Computed values

According to r2SCAN, Au2CuGeSe4 in I-4, no. 82 has a volume of 23.7 Å³ per atom.
At the r2SCAN level, intermetallic Zn4GaAl4 in I4/mmm, no. 139 shows a volume of 15.5 Å³ per atom.
Measurements on VO(H2PO4)2 (P4/ncc) find a volume of 9.98 Å³/atom (diffraction). At the r2SCAN+U level, VO(H2PO4)2 in P4/ncc shows a volume of 9.9 Å³ per atom.
At the r2SCAN level, YScPdAg in F-43m shows a volume of 20.8 Å³ per atom.
Experiment gives La2Zn5Sn (Cmcm) a volume of 21.76 Å³/atom (200 K, diffraction). According to r2SCAN, intermetallic La2Zn5Sn in Cmcm, no. 63 has a volume of 21.6 Å³ per atom.
At the r2SCAN level, Ti4MnCo3 in P4/mmm shows a volume of 13.2 Å³ per atom.
At the r2SCAN level, ZrBa5N4F2 in Amm2, no. 38 shows a volume of 22.1 Å³ per atom.
According to r2SCAN, intermetallic NbRh2Au in P4/mmm, no. 123 has a volume of 15.3 Å³ per atom.
At the r2SCAN level, Rb2SnI6O18 in R-3, no. 148 shows a volume of 16.4 Å³ per atom.
At the r2SCAN level, zirconium copper silicide (Zr3Cu4Si4) in Immm, no. 71 shows a volume of 15.2 Å³ per atom.
According to r2SCAN, ordered Pt2Sn0.5Si0.5 in R-3m, no. 166 has a volume of 17.1 Å³ per atom.
At the r2SCAN+rVV10 level, Cs2HgSiCl6 in Fm-3m shows a volume of 30.5 Å³ per atom.
At the r2SCAN level, Mn2IrSi in F-43m shows a volume of 13.2 Å³ per atom.
According to r2SCAN, Np3CmO8 in R-3m has a volume of 13.3 Å³ per atom.
According to r2SCAN, SnV2O6 in P-31m has a volume of 10.4 Å³ per atom.
According to r2SCAN, CuPbO2Cl in Cmcm, no. 63 has a volume of 17.9 Å³ per atom.
According to r2SCAN, Th2CN4 in I4/mmm, no. 139 has a volume of 16.5 Å³ per atom.
According to r2SCAN, CoIrAl2 in P4/mmm has a volume of 12.4 Å³ per atom.
According to r2SCAN, rubidium cadmium indium fluoride (RbCdInF6) in Imma, no. 74 has a volume of 19.2 Å³ per atom.
According to r2SCAN+U, Tl2FeTiO6 in R3 has a volume of 11.9 Å³ per atom.
At the r2SCAN level, intermetallic Sc2Mg3Ru in P4/mmm, no. 123 shows a volume of 20.9 Å³ per atom.
According to r2SCAN+U, NaYMnWO6 in P21 has a volume of 11.9 Å³ per atom.
At the r2SCAN level, intermetallic Sr2Zn5In in Cmcm, no. 63 shows a volume of 22.6 Å³ per atom.
At the r2SCAN+rVV10 level, Li2CsBr2Cl in Cmcm, no. 63 shows a volume of 28.5 Å³ per atom.